First-principles data

At the r2SCAN+U level, SrFe(PO4)F2 [No. 14] shows a volume of 12 Å³/atom. Measurements on it find a volume of 12.12 Å³/atom (diffraction).
At the r²SCAN level, Ca2PF [I41/amd] shows a volume of 21 Å³/atom.